crystal & space group & system & theory & result & observed \\
\hline
ThSbTe & P4/nmm & +1% biaxial strain in the (100) plane & DFT (PBEsol) & calculated energy gap 0.00 eV & - \\
InCuO & P-42m, tetragonal & - & PBE+D3(BJ) & electronic DOS in a window of about ±0.4 eV centered on the Fermi energy 0.390 states/eV per atom & - \\
InGaP$_{2}$ & P3m1, trigonal & (0001) in-plane biaxial strain of -3% & DFT (PBEsol) & unit cell dimension a 3.867 Å; unit-cell parameter c 13.39 Å; mass density 4.721 g/cm^3; average nearest-neighbor distance 2.396 Å; minimum distance from In to its nearest neighbors 2.461 Å; longest In bond length in the first coordination shell 2.532 Å & - \\
GeSb$_{2}$SeTe$_{3}$ & Imm2, orthorhombic & at p = 1 GPa & DFT (r2SCAN) & calculated energy gap 0.00 eV & - \\
CaAs$_{2}$O$_{6}$ & P-31m, trigonal & - & PET-OMat-S (machine-learned potential) & stiffness matrix element C44 42.16 GPa; polycrystalline Poisson's ratio ν (Hill average) 0.278; speed of sound (longitudinal, polycrystalline) 6.702 km s⁻¹; transverse sound velocity v$_{t}$ of the polycrystalline aggregate 3.719 km s⁻¹; θ$_{D}$ from the mean sound velocity 538.8 K & - \\
As$_{2}$Te$_{2}$O & R3m, rhombohedral & - & SevenNet-l3i5+D3(BJ) (machine-learned potential) & ΔE$_{f}$ -0.05 eV atom⁻¹ & - \\
SrHfCO & R3m, rhombohedral & (0001) in-plane biaxial strain of -2.4% & DFT (PBE) & strain perpendicular to the (0001) plane 1.096 % & - \\
monoclinic HfO2 & P21/c & -2% uniaxial strain along [001] & PET-MAD-S 1.6 (machine-learned potential) & strain energy E$_{s}$ 3.136 meV/atom; uniaxial stress (tension positive) -4.087 GPa & - \\
ZrN & P6$_{3}$/mmc, hexagonal & uniaxial [0001] strain of +1%, laterally clamped & LDA+SOC & electronic DOS in a window of about ±0.2 eV centered on the Fermi energy 0.402 states/eV per atom; mean carrier speed at the Fermi energy 4.494 10⁵ m/s & - \\
CdHgTe2 & P3m1 & - & DFT (PBE) & volume 36.6 Å^3/atom & - \\
Ga4As3Sb & Amm2 & - & PET-OMat-S (machine-learned potential) & volume 25.4 Å^3/atom & - \\
hexagonal BaCl$_{2}$ & - & - & DFT-LDA & volume 27.0 Å^3/atom & BaCl2 (Fm-3m): volume = 32.95 Å³/atom (diffraction) \\